formula	space group	case	experimental value	method	remark	cell volume per atom [Å^3/atom]
CuBaGe	P$\bar{6}$m2	-	-	PBEsol	-	25.0
Sc$_3$YS$_8$	P1	-	-	r2SCAN	-	20.5
GaSnCsF$_6$	P1	-3.6% uniaxial deformation along [001]	-	AM05	-	18.7
CoZr$_2$	I4/mcm	-	volume = 18.62 Å³/atom (diffraction)	r2SCAN+rVV10	-	18.2
Zn6Te5S	Cm	-	-	r2SCAN+D3(BJ)	-	26.8
Mg3RhCu2	P4/mmm	-	-	optPBE-vdW	-	15.6
SrCd2GeSi	Fmm2	-	-	PBEsol	-	22.5
Al$_5$Ni	C2/m	-	-	PET-OMAD-S (machine-learned potential)	-	14.5
V$_2$CuAgO$_4$	P$\bar{6}$m2	-	-	r2SCAN	doubtful	12.0
Al$_2$Cd$_3$MgCa$_6$	I4mm	-	-	r2SCAN	-	27.5
MoTa$_3$GeP$_3$	Amm2	-	-	PBEsol	-	15.5
ZnMgSe$_2$	R3m	(0001)-plane biaxial strain: -3.6%	-	PBEsol+U	-	22.7
Cd2SnPbGe2P2As2	P1	-	-	r2SCAN	-	24.5
MgSrBaB$_2$S$_6$	Cm	-	-	PET-MAD-S 1.6 (machine-learned potential)	-	21.9
Zn$_3$Hg$_2$MgTe$_6$	P3m1	-	-	PBEsol	-	31.0
SnW$_2$Se$_3$S$_2$Te	Cm	-	-	optB88-vdW	-	24.3
Al$_3$In$_5$Sb$_8$	R3m	-	-	HSEsol+SOC	-	31.9
Au$_2$CaBaP$_2$	C2/m	-	-	r2SCAN	-	23.1
In6N2P2SbAs	P1	-	-	r2SCAN	-	23.5
In5GaP4Sb2	C222	-	-	LDA	-	26.6
AgCdZrHf	P4mm	-	-	optB86b-vdW	-	20.5
OsO4	I-42m	-	OsO4 (C2): volume = 16.43 Å³/atom (diffraction)	r2SCAN+D3(BJ)	-	15.5
Ta3V3N4	P4mm	-	-	r2SCAN	-	10.9
rock-salt gallium(III) nitride	-	(110)-plane biaxial strain: +1.5%	unstrained GaN (P63mc): volume = 11.52 Å³/atom (diffraction)	r2SCAN+D4	-	9.5
W$_3$HfSe$_7$Te	P3m1	-	-	rVV10	-	23.0
Ga$_2$Ru$_2$La	I4/mmm	-	-	HSE06	-	18.9
Ti3Cu2Al3	P3m1	-	-	PET-OMat-S (machine-learned potential)	-	15.9
AlGaS$_2$	P$\bar{6}$m2	-	-	r2SCAN+D3(BJ)	-	21.6
InAgRbF$_6$	C2	-	-	SCAN+rVV10	-	18.6
AgCNTe	Cm	-	-	HSE06	-	30.2
PtVGe	P2$_1$/m	(100)-plane biaxial strain: +3%	-	PBEsol	-	14.6
InKS	Pnma	-	-	HSE06	-	27.6